Computed values

When RaSr3Mn4O12 (P-6m2) is calculated with r2SCAN+U, the volume per atom is 12 A^3/atom.

When BaPt2Ge2 (C2/m) is calculated with r2SCAN, the volume per atom is 23 A^3/atom.

We ran r2SCAN on Hf2Ni9Al (P4/mmm) and found that its volume per atom is 12 A^3/atom.

When Ti10Ge7 (P-31m) is calculated with r2SCAN, the volume per atom is 16 A^3/atom.

When Zr2RhGa8 (P4/mmm) is calculated with r2SCAN, the volume per atom is 17 A^3/atom.

When TlNpH2Cl8 (P-1) is calculated with r2SCAN+rVV10, the volume per atom is 25 A^3/atom.

When HgCrSeO6 (C2) is calculated with r2SCAN, the volume per atom is 12 A^3/atom.

When AlSe (C2/m) is calculated with r2SCAN+rVV10, the volume per atom is 26 A^3/atom.

We ran r2SCAN on Sc2Nb4Zn3C3 (C2/c) and found that its volume per atom is 15 A^3/atom.

We ran r2SCAN+rVV10 on C14H8Cl4K2O5 (C2/c) and found that its volume per atom is 13 A^3/atom.

When Ra2PuN3 (Cmcm) is calculated with r2SCAN, the volume per atom is 22 A^3/atom.

When C15H21Br3 (R3) is calculated with r2SCAN+rVV10, the volume per atom is 10 A^3/atom. Experimentally, C15H21Br3 (R3) has a volume of 10.84 Å³/atom (296 K, diffraction).

When ScCuZn3 (P2_1/m) is calculated with r2SCAN, the volume per atom is 15 A^3/atom.

We ran r2SCAN+U on Ca2CuF6 (Cmce) and found that its volume per atom is 13 A^3/atom.

We ran r2SCAN on Ca2Pd2Si (C2/c) and found that its volume per atom is 21 A^3/atom.

When Ca3PbBr6Cl2 (C2/m) is calculated with r2SCAN+rVV10, the volume per atom is 32 A^3/atom.